Formula  Symmetry  System  Method  Remark  Result  experiment
AuVO$_{3}$  #8  -  optB88-vdW  -  enthalpy of formation -1.7 eV/atom  -
Zr$_{3}$Au  #123  -  DFT (PBEsol)  -  resistivity–mean free path product in the basal plane 15.98 10⁻¹⁶ Ω m²; ρλ product along [001] 25.16 10⁻¹⁶ Ω m²  -
Cd$_{2}$ZnSe$_{3}$  #9  -  DFT (r2SCAN)  -  wavenumber of the lowest-lying optical phonon at the Brillouin zone centre (negative if imaginary) 38.10 cm-1  -
CaMnSe$_{2}$O$_{8}$  #12  -  hybrid DFT (HSE06)  -  mass per unit volume 3.652 g/cm³; mean distance to the closest neighbouring atom 1.729 Å; cell parameter a 8.522 Å; lattice parameter b 5.595 Å; unit-cell parameter c 7.269 Å; β (conventional cell) 91.32 °  -
CrGaV2O8  C2/m  -  B3PW91  -  magnetic moment 0.2 μ_B/atom  -
PtAu  #166  -  TASK  -  average DOS within approximately ±0.2 eV of the Fermi level 0.490 states/eV per atom; avg. Fermi velocity v$_{F}$ 7.512 10⁵ m/s  -
La3Zn2Ga  P4/mmm  +1.5% biaxial strain in the (100) plane  hybrid DFT (HSE06)  -  mean atomic volume 27 A^3/atom  -
ScSbO$_{4}$  #14  -  DFT (PBEsol)  -  wavenumber of the lowest-lying optical phonon at the Brillouin zone centre (negative if imaginary) 112.9 cm-1; mean electronic dielectric constant ε$_{∞}$ 4.646; mean long-wavelength refractive index 2.155  -
Pb3CdSe2Te2  R3m  -  rev-vdW-DF2  -  hole eff. mass (directional harmonic avg.) 0.237 m_e  -
Hg3ZnSe4  I-42m  -  PET-MAD-S 1.6 (machine-learned potential)  -  single-crystal elastic constant C44 24.37 GPa; Poisson's ratio (Hill) 0.349; longitudinal acoustic velocity (polycrystalline average) 3.140 km/s; shear sound speed (polycrystalline) 1.510 km/s; Debye temperature Θ$_{D}$ from the average sound velocity 166.9 K  -
MgZn2S3  I-4m2  at 1 GPa  DFT (r2SCAN)  -  volumetric strain -1.324 %  -
anatase TiO2  I41/amd  -  r2SCAN+D3(BJ)  -  static k value 45  static permittivity 31 (anatase, 298 K, at 1 MHz)
Nb$_{4}$ZnSiC$_{2}$  #187  -  N12  -  calculated E$_{gap}$ 0.0 eV  -
Au$_{3}$AsTe$_{4}$  #121  -  DFT (PBEsol)  -  wavenumber of the lowest-lying optical phonon at the Brillouin zone centre (negative if imaginary) 27.41 cm-1  -
AgCu$_{2}$PSe$_{4}$  #121  -  HISS+SOC  -  calculated E$_{gap}$ 1.7 eV  -
La3SbAs2  Immm  -  DFT (r2SCAN)  -  average DOS within approximately ±0.2 eV of the Fermi level 0.054 states/eV per atom  -
BiSbAlS$_{4}$Cl  #8  -  DFT (LDA)  doubtful: it includes the strain energy of another functional's geometry  enthalpy of formation -0.8 eV/atom  -
Ge$_{2}$SnS$_{3}$Se$_{3}$  #156  -  optB88-vdW  doubtful: it includes the strain energy of another functional's geometry  enthalpy of formation -0.2 eV/atom  -
InGa2BP4  R3m  -0.5% biaxial strain in the (0001) plane  GW (G₀W₀@HSE06)  -  calculated E$_{gap}$ 1.1 eV  -
NiZnAs  #216  -  DFT (r2SCAN)  -  cell parameter a 5.617 Å; mass per unit volume 7.456 g/cm³; mean distance to the closest neighbouring atom 2.432 Å; mean Ni–neighbor distance (8 nearest neighbors) 2.432 Å  -
Ti4NbMo3C4  R3m  -  DFT (PBEsol)  -  wavenumber of the lowest-lying optical phonon at the Brillouin zone centre (negative if imaginary) 140.9 cm-1  -
Ba$_{2}$OsH$_{6}$  #225  -  WC  -  enthalpy of formation -0.6 eV/atom  -
LaCuBi$_{2}$  #129  -  DFT (r2SCAN)  -  mean atomic volume 27 A^3/atom  -
MgCd$_{2}$S$_{3}$  #156  -  DFT (r2SCAN)  -  wavenumber of the lowest-lying optical phonon at the Brillouin zone centre (negative if imaginary) 28.30 cm-1  -
Y$_{4}$Te$_{3}$  #166  -  hybrid DFT (HSE06)  -  enthalpy of formation -1.3 eV/atom  -
germanium(IV) oxide (GeO$_{2}$)  #82  -  GW (G₀W₀@r2SCAN)  -  calculated direct band gap 6.794 eV  GeO2 (rutile, P42/mnm): band gap 4.6 eV (single crystal, spectroscopic ellipsometry)
RbKCdS$_{2}$  #119  -  DFT (r2SCAN)  -  CBM effective mass 0.27 m_e  -
inverse perovskite Ti$_{3}$InN  -  -  PET-OMat-S (machine-learned potential)  -  mean atomic volume 15 A^3/atom  -
ZrTaS4  Cm  -  DFT (r2SCAN)  -  calculated E$_{gap}$ 0.0 eV  -
Sn$_{3}$Pb$_{5}$  #215  -  PET-MAD-S 1.6 (machine-learned potential)  -  shear sound speed (polycrystalline) 1.378 km/s; Debye temperature Θ$_{D}$ from the average sound velocity 135.5 K  -
4H-zinc monosulfide  -  uniaxial strain ∥ [0001]: +0.5%  PET-MAD-S 1.6+D3(BJ) (machine-learned potential)  -  mean atomic volume 19 A^3/atom  unstrained ZnS (4-layer polytype, P63mc): volume 19.81 Å³/atom (diffraction)
MnReRh$_{4}$Al$_{6}$  #139  -  DFT (LDA)  -  average DOS within approximately ±0.4 eV of the Fermi level 0.432 states/eV per atom; spin polarization P close to the Fermi level -30.16 %; largest single-site spin moment (m$_{max}$) 2.447 μB  -